DFT results

tetragonal CaRu$_2$As$_2$ (I4/mmm) by TPSS → computed band gap 0.00 eV
rock-salt NaF (Fm$\bar{3}$m), uniaxially strained by -1% along [111] by GW (G0W0@PBE) → computed band gap 10.56 eV; vs observed: unstrained NaF (Fm-3m): band gap = 11.5 eV
antifluorite Li$_2$O, pressurized to 9 GPa by GLLB-SC → computed band gap 9.41 eV; vs observed: Li2O (Fm-3m) at ambient pressure: band gap = 8.0 eV
zinc-blende BN, (110) plane strained biaxially by +3% by PBE+D3 → computed band gap 4.20 eV; vs observed: unstrained BN (zinc blende, F-43m): band gap = 6.36 eV (8 K, luminescence excitation spectroscopy)